Ba3WO3N2 (space group I4cm, No. 108), temperature: 300 | Boltzmann equation in PBEsol | mean κL at 300 K (BTE, PBEsol): 1.09 W/m·K
LaAlO3 (lanthanum aluminate) (space group Imma, No. 74), temperature: 300 | Boltzmann equation in PBEsol | mean κL at 300 K (BTE, PBEsol): 9.08 W/m·K [expt.: LaAlO3 (R-3c): thermal conductivity = 9 W/(m K) (295 K)]
CaHfO3 (calcium hafnate) (space group Cmcm, No. 63), temperature: 300 | Boltzmann equation in PBEsol | mean κL at 300 K (BTE, PBEsol): 7.56 W/m·K
alpha-praseodymium metaborate, temperature: 300 | Boltzmann equation in PBEsol | mean κL at 300 K (BTE, PBEsol): 5.16 W/m·K | phonon thermal conductivity κph in the direction where it is lowest, from the Boltzmann equation with the PBEsol functional at 300 K: 3.04 W/m·K | κL,max/κL,min at 300 K from the PBEsol phonon BTE: 2.95 | PBEsol-BTE average phonon linewidth normalized by frequency at 300 K: 1.8 % | interband tunnelling share of κ_lat at 300 K (Boltzmann equation, PBEsol functional): 8 %
ordered Mg0.8Hg0.2O (space group R-3m, No. 166), temperature: 300 | Boltzmann equation in PBEsol | mean κL at 300 K (BTE, PBEsol): 14.80 W/m·K | phonon thermal conductivity κph in the direction where it is lowest, from the Boltzmann equation with the PBEsol functional at 300 K: 6.65 W/m·K | κL,max/κL,min at 300 K from the PBEsol phonon BTE: 2.84 | PBEsol-BTE average phonon linewidth normalized by frequency at 300 K: 1.2 % | interband tunnelling share of κ_lat at 300 K (Boltzmann equation, PBEsol functional): 3 %
CaNb2O6 (calcium metaniobate) (space group Pbcn, No. 60), temperature: 300 | Boltzmann equation in PBEsol | mean κL at 300 K (BTE, PBEsol): 3.37 W/m·K | phonon thermal conductivity κph in the direction where it is lowest, from the Boltzmann equation with the PBEsol functional at 300 K: 2.55 W/m·K | κL,max/κL,min at 300 K from the PBEsol phonon BTE: 1.93 | PBEsol-BTE average phonon linewidth normalized by frequency at 300 K: 2.3 % | interband tunnelling share of κ_lat at 300 K (Boltzmann equation, PBEsol functional): 17 %
SrZnPF (space group P4/nmm) | Boltzmann equation in PBEsol | mean κL at 300 K (BTE, PBEsol): 5.78 W/m·K
K2Li3InO4 (space group P-1, No. 2), temperature: 300 | Boltzmann equation in PBEsol | mean κL at 300 K (BTE, PBEsol): 1.33 W/m·K | phonon thermal conductivity κph in the direction where it is lowest, from the Boltzmann equation with the PBEsol functional at 300 K: 0.94 W/m·K | κL,max/κL,min at 300 K from the PBEsol phonon BTE: 1.75 | PBEsol-BTE average phonon linewidth normalized by frequency at 300 K: 5.9 % | interband tunnelling share of κ_lat at 300 K (Boltzmann equation, PBEsol functional): 34 %